Computed values

According to PBEsol, V3PdCu3Mg (No. 99) ((001)-plane biaxial strain: +2.4%) has a computed band gap of 0.00 eV.

According to HSE06, Na2MnCl4 (No. 55) has a computed band gap of 5.06 eV.

According to rVV10, 1T-iridium ditelluride has a computed band gap of 0.00 eV. When IrTe2 (C2/m) is measured, the band gap is 0 eV (a metal, no gap).

At the HSE06 level, tausonite (strontium titanium trioxide) shows a computed band gap of 3.32 eV. As measured, SrTiO3 (Pm-3m) has a band gap of 3.25 eV (perovskite, indirect).

According to rev-vdW-DF2, PbCdSe2 (No. 8) (remark: doubtful: the gap is so narrow that the bands may be crossed or inverted) has a computed band gap of 0.07 eV.

At the PBE0 level, cuprite red copper oxide ((111)-plane biaxial strain: +3%) shows a computed band gap of 2.64 eV. As measured, unstrained Cu2O (cuprite, Pn-3m) has a band gap of 2.2 eV.

At the PBE level, AuZn (No. 227) (at the lattice parameters of LiZn) shows a computed band gap of 0.00 eV. Measurements on unstrained AuZn (CsCl type, Pm-3m) find a band gap of 0 eV (a metal, no gap).

At the LAK level, Pb2HfTiO6 (No. 123) shows a computed band gap of 2.20 eV.

At the WC level, In2GaSb2P (No. 44) shows a computed band gap of 0.00 eV.

According to WC, Zn3GaPAs2 (No. 187) (at the lattice parameters of Zn3InPAs2) has a computed band gap of 0.00 eV.

According to r2SCAN+SOC, Ba2CaNb3O9 (No. 65) has a computed band gap of 0.00 eV.

At the PBE level, CaPbTi2O6 (No. 123) shows a computed band gap of 1.91 eV.

According to PBE, Ge2As2Te5 (No. 164) has a computed band gap of 0.30 eV.

At the HSE06@PBE level, SrBaZr2O6 (No. 123) (sheared by +6.75% between the [001] and [100] axes) shows a computed band gap of 4.82 eV.

At the LDA level, CdZnSSe (No. 156) ((11-20)-plane biaxial strain: +1.5%) shows a computed band gap of 0.55 eV. In the lab, Cd0.5Zn0.5S0.5Se0.5 (wurtzite, P63mc) shows a band gap of 2.45 eV (film, 300 K, optical transmission).

At the PBE level, Zn4HgSnS6 (No. 164) shows a computed band gap of 0.00 eV.